DFT results

## NaSbCl2F4 [P-1]
r²SCAN+rVV10 results
net magnetic moment μ: 0.00 Bohr magnetons per atom

## LaRhH [Cmcm]
r²SCAN+rVV10 results
net magnetic moment μ: 0.00 Bohr magnetons per atom

## PdAs2O6 [P-31m]
r²SCAN+rVV10 results
largest local moment: 1.35 μ_B
spontaneous magnetization: 0.00 T
energy advantage of parallel spin alignment over the best alternative arrangement: -50 meV per magnetic atom
observed: ordered moment 1.92 μB (for Pd, 5 K, neutron powder diffraction)

## 4H-SiC with aluminum doping of 10^17.8 cm⁻³ for a growth temperature of 1500 °C and an anion share of 1
Our DFT code (r²SCAN) results
remark: an upper limit
base-10 logarithm of the compensating charge per cubic centimeter: 12

## PdAuSb2 [P-3m1]
r²SCAN results
volume per atom: 22.3 Å^3/atom

## Cs2PdBr4F2 [I4/mmm], (100) surface plane
r²SCAN+rVV10 results
surface formation energy: 0.20 J/m²

## HF in the presence of trifluoroacetic acid (TFA) at 250 °C and 15000 Pa
B3LYP-D3(BJ) saddle energies with OrbMol vibrations in Eyring rates results
remark: the pressure is the additive's, beside 1,000 Pa of HF
additive-assisted fraction of nitride ER: 0.98
log₁₀ of the selectivity S for nitride: 4.57

## Mg2Zr3As5 [C2/m]
r²SCAN results
volume per atom: 20.6 Å^3/atom

## NaNdTi2O6 [Pmn2_1], (210) surface plane
r²SCAN results
surface formation energy: 1.18 J/m²

## Ge with 50% Si, doped with 10^19.6 cm⁻³ Ga, grown at 720 °C
VASP (PBEsol with hybrid band edges) results
remark: in holes, at the solubility limit
log₁₀(doping limit/cm⁻³): 19.92

## Ca4Cu2ZnSi3 [P21/m]
r²SCAN results
largest local moment: 0.04 μ_B
spontaneous magnetization: 0.02 T
magnitude of the spin polarization at the Fermi level: 23 %

## Lu5Ni2Sb [I4/mcm], interstitial H
r²SCAN results
binding energy of an extra hydrogen atom to the host lattice: 1.13 eV
effective volume of one added hydrogen atom: 2.1 Å³
net spin moment change of the simulation cell after inserting one hydrogen atom: 0.00 μ_B

## SrYSi4N7 [P63mc]
a calculation of Ce³⁺'s light (PBEsol ΔSCF and a learned potential's force constants) results
spectral width of each of the two Ce³⁺ luminescence bands at room temperature: 393 meV

## ZrIr5AuAl3 [I4/mmm]
r²SCAN results
calculated band gap Eg: 0.00 eV

## niobium-doped WS2 containing 17 mol% WSe2, with a dopant concentration of 10^20.58 cm⁻³, grown at 1100 °C and anion share 0.9
VASP (PBEsol with hybrid band edges) results
remark: an upper limit
base-10 logarithm of the compensating charge per cubic centimeter: 12

## PbSb2F12 [Pa-3]
HSE06 results
calculated band gap Eg: 6.78 eV